Computed values

We ran DFT-PBEsol on alpha-Ti (space group P63/mmc) and found that its resistivity–mean free path product in the basal plane is 12.41 10⁻¹⁶ Ω m² and its bulk resistivity × MFP, c direction is 9.714 10⁻¹⁶ Ω m².

As measured, unstrained Li3Au (Fm-3m) has a volume of 15.64 Å³/atom (diffraction). When Li3Au (space group Fm-3m) (-3% uniaxial strain along [001]) is calculated with PET-OMAD-S (machine-learned potential), the volume is 15.0 Å3/atom.